According to mBEEF, Cd2GeP4Sn (space group #82) has a volume per atom of 24.0 Å³ per atom.
According to EAM (force field), B2 AlPd has a volume per atom of 16.1 Å³ per atom.
According to r2SCAN+D3(BJ)-ATM, InGa2AlP4 (space group Amm2) has a volume per atom of 21.4 Å³ per atom.
According to PBEsol, TiPd3 intermetallic (space group #139) has a volume per atom of 14.5 Å³ per atom. Experiment gives TiPd3 (Pm-3m) a volume of 13.94 Å³/atom (diffraction).
According to optB86b-vdW, NbAu2 (space group P6/mmm) (at 4 GPa) has a volume per atom of 16.8 Å³ per atom. As measured, NbAu2 (P6/mmm) at ambient pressure has a volume of 16.69 Å³/atom (diffraction).
According to MACE-MPA-0 (machine-learned potential), Al3GaP3Sb (space group #38) has a volume per atom of 22.6 Å³ per atom.
At the SevenNet-l3i5 (machine-learned potential) level, cadmium lead fluoride (CdPbF6) (space group #148) shows a volume per atom of 17.1 Å³ per atom.
At the PET-MAD-S 1.6 (machine-learned potential) level, Rh2Ni2Mg3In intermetallic (space group #69) ((100)-plane biaxial strain: +1.5%) shows a volume per atom of 14.8 Å³ per atom.
At the r2SCAN+rVV10 level, S4Se6Sn3Zr2 (space group #156) shows a volume per atom of 24.8 Å³ per atom.
At the PBEsol level, indium gallium aluminum nitride (InGaAlN3) (space group #156) shows a volume per atom of 12.4 Å³ per atom.
At the PBEsol level, lithium thallium bromide (Li3Tl2Br5) (space group #12) ((001)-plane biaxial strain: -0.5%) shows a volume per atom of 26.5 Å³ per atom.
At the PET-OMAD-S (machine-learned potential) level, Ta4Au intermetallic (space group #69) shows a volume per atom of 17.4 Å³ per atom.